Computed values

At the SevenNet-l3i5+D3(BJ) (machine-learned potential) level, 18R-ZnS (#160) shows a V/N of 19.5 Å^3/atom. Experimentally, ZnS (P63mc) has a volume of 19.81 Å³/atom (diffraction).